Compound, Space group, System, lab value, Method, Remark, Theoretical minimum direct energy gap [eV]
tetragonal ordered Hf0.25Zr0.75O2, "P-42m, #111", -2% isotropic strain within the (110) plane, -, HSE06, -, 5.804
rhombohedral ordered ScIn0.5Ga0.5O3, "R3, #146", -, -, r²SCAN, -, 3.933
rhombohedral ordered Na0.5Li0.5BiO3, "R3, #146", -, -, LDA, -, 0.628
cubic Mg3Y2As4, "P-43m, #215", +1.5% isotropic strain within the (001) plane, -, HSE06@PBE, -, 2.322
monoclinic HfSnO4, "P2_1/m, #11", -, -, PBE0@PBE, -, 5.120
ZrS2, Fd-3m, -, -, HSE06@PBE, -, 1.323
Pb3SnZr2O9, Cmmm, -, -, HSE06@PBE, -, 3.716
trigonal ordered Cd0.25Hg0.25Zn0.5S, "P3m1, #156", -, -, HSE06, -, 1.734
orthorhombic Cs2Te3, "Cmc2_1, #36", -, -, GGA-PBEsol, -, 0.512
HfZrO4, P-3m1, +4.5% shear strain between [1-100] and [11-20], -, HSE06@PBE, -, 6.189
monoclinic ordered MoS0.75Te1.25, "Cm, #8", -2.4% strain applied along the [010] axis, -, rVV10, -, 0.768
Cd4SSe3, P4/mmm, -, -, HSE06, -, 1.236
SnPbZr2O6, P4/mmm, -, -, GGA-PBE, -, 2.062
rhombohedral ordered RuSn0.25Si0.75, "R3, #146", fixed Ru4GeSi3 cell, -, rSCAN, doubtful: the gap is so narrow that the bands may be crossed or inverted, 0.252
monoclinic Ga6PAs5, "Cm, #8", -, -, GW (G0W0@PBE), -, 1.119
NaI, Fm-3m, -, band gap = 5.8 eV, PBE0, -, 5.649
tetragonal PbTiO3, "P4/mbm, #127", -, -, LDA+U, -, 1.998
monoclinic ordered Sc0.375In0.25Al0.375N, "Cm, #8", -, -, vdW-DF2, -, 1.937
ZrTiO4, Cmmm, -2% biaxial strain in the (001) plane, "unstrained ZrTiO4 (alloy, Pbcn): band gap = 3.65 eV (diffuse reflectance at room temperature)", GW (G0W0@PBEsol), -, 3.744
AgCu2Br3, Cmcm, -, -, HSEsol, -, 2.267
monoclinic ordered Mg0.25Zn0.75O, "Cm, #8", +2% strain applied along the [001] axis, "Mg0.25Zn0.75O (alloy, wurtzite, P63mc): band gap = 3.8 eV (film, 300 K, optical absorption)", GGA-PBEsol, -, 1.120
monoclinic CuAg2TeS3I, "Cm, #8", -, -, PBE0, -, 2.150
Sc2Ti2O7, C2/m, -, -, GW (G0W0@PBE), -, 5.841
monoclinic MgZn5O6, "Cm, #8", +1.6% biaxial (001) strain at constant perpendicular cell length, -, HSE06@PBE, -, 2.702